formula; symmetry; system; theory; calculated energy gap [eV]; experiment
MgCdTe₂; P3m1; -; GGA-PBEsol; 1.29; -
PbAs₂O₆; P3̄1m; -; r²SCAN; 2.62; -
(0001) SnO₂ surface; P3₂21; 6.3 Å film; HSE; 2.94; bulk SnO2 (P42/mnm): band gap 3.3 eV (powder, diffuse-reflectance absorption edge)
BN; P6̄m2; atomically thin sheet, 1 layer; PBE0@PBE; 6.33; BN (P-6m2): optical gap 5.83 eV (film, 1 layer, UV-vis absorption)
InGaSSe; R3m; atomically thin sheet, 2 layers; HSE; 2.00; -
CeTe; -; (110)-cut slab, about 8 Å thick, with La for the outermost Ce; LDA; 0.00; -
(100) SnPbSeTe surface; P4/nmm; 4.4 Å film; r²SCAN; 1.33; -
In₃AlP₄; P3m1; -; GGA-PBEsol; 1.04; In3AlP4 (alloy, P63mc): band gap 2.05 eV (nanostructure, 300 K, cathodoluminescence)
(112̄0) ZnGeN₂ surface; R3m; 8.1 Å film; GGA-PBE; 0.41; bulk ZnGeN2 (Pna21): band gap 3.4 eV (photoluminescence)
Cd₈Te₆SeS; F4̄3m; -; HSE06@PBE; 1.31; -
(112̄0) MgCuZnO₃ surface; P3m1; 9.6 Å film; r²SCAN; 0.00; -
Zn₂SSe; P4̄m2; -; GGA-PBEsol; 1.55; -
SnGeSTe; Cm; (010) surface, 6.3 Å film; HSE06@PBE; 0.88; -
YScTaNbO₈; P2; -; GW (G0W0 from PBE); 5.46; -
MgZnCl₄; C2/m; -; PBE+D3; 4.30; -
(112̄0) Sn₂GeSi surface; R3m; 8.6 Å film, hydrogen-capped; HSE; 1.56; -
HfGeO4; I41/a; -; LDA; 3.94; -
TaSnS₂Se₂; Pm; -; LDA; 0.00; -
corundum-type In2O3; R-3c; (0001) surface, 4.8 Å film; HSE06@PBE; 2.66; bulk In2O3 (corundum (α), R-3c): optical gap 3.7 eV
β-InSe; -; atomically thin sheet, 3 layers; PBEsol+D3(BJ); 0.75; InSe (P63/mmc): band gap 1.34 eV (as the energy of the lowest free exciton, at 17 K, by optical absorption, on a single crystal)
wurtzite InP; P63mc; (10-10) surface, 10.9 Å film; HSE06@PBE; 1.54; InP (P63mc): band gap 1.42 eV (nanostructure, 300 K, photoluminescence)
Co2AlSi2; P-3m1; -; revPBE; 0.00; -
NbVO₅; P2/m; -; HSEsol; 2.23; -
(010) NbWMo surface; Fmm2; 4.6 Å film; GGA-PBEsol; 0.00; -
(110) chalcopyrite CuInSe₂ surface; I4̄2d; 8.2 Å film; HSE; 1.58; bulk CuInSe2 (chalcopyrite, I-42d): band gap 1.02 eV (approximate)
GeSi₂; P3m1; -; HSE03; 0.99; -
rock-salt CaS; Fm-3m; -; GW (G0W0 from PBE); 3.95; band gap 4.52 eV (cubic, single crystal, indirect, optical absorption)
(010) MoP₂ surface; Cmc2₁; 11.1 Å film; LDA; 0.00; bulk MoP2 (orthorhombic Cmc21): band gap 0 eV (metallic, no gap)
Al5PAs4; I-4m2; (100) surface, 6.0 Å film; HSE; 0.88; -
WSSe; P3̄m1; atomically thin sheet, 4 layers; r²SCAN; 1.09; WSSe (P3m1): optical gap 1.89 eV (film, 1 layer, 4 K, reflectance contrast and photoluminescence)
(0001) In surface; R3̄m; 22.7 Å film; GGA-PBEsol; 0.00; bulk In (phase not stated): band gap 0 eV (a metal, no gap)
(100) CaZrAl₂Pb₂ surface; I4mm; 8.5 Å film; GGA-PBEsol; 0.00; -